CsCd13 (Fm-3c): calculated and measured properties

Lattice constant a: measured: 13.92 Å; 13.89 Å (D2_3) | calculated: PBEsol 13.78 Å